DFT results

* BaPtIrGe₂ (No. 119): DFT-PBEsol density of states within about 0.2 eV of the Fermi level 0.420 states/eV per atom
* Ti₄NiAg (No. 123): DFT-r2SCAN density of states within about 0.2 eV of the Fermi level 0.671 states/eV per atom
* Ti₃Ir₂PtAl₃ (No. 189): DFT-PBEsol density of states within about 0.2 eV of the Fermi level 0.429 states/eV per atom, shear modulus (Hill average) 84.11 GPa, Young's modulus (Hill average) 219.3 GPa, elastic constant C11 317.5 GPa, elastic constant C12 149.7 GPa, elastic constant C13 133.7 GPa
* LaNaOSe (P4/nmm): DFT-HSE06 (remark: doubtful) hole mass (harmonic mean over directions) 0.670 m_e
* tetragonal diiron boride: v2-sregTM density of states within about 0.2 eV of the Fermi level 0.594 states/eV per atom, spin polarisation near the Fermi level -18.48 %, largest spin moment on one atom 2.155 μB; vs observed: ordered moment 1.9 μB (tetragonal CuAl2-type, for Fe)
* B-tantala: DFT-HSE06 computed band gap 4.7 eV; vs observed: Ta2O5 (phase not stated): band gap 4.0 eV (n-type)
* Ga₄N₃As (No. 8): AM05 density of states within about 0.4 eV of the Fermi level 0.062 states/eV per atom
* LaInSiGe (No. 156): DFT-HSE06 formation energy -0.5 eV/atom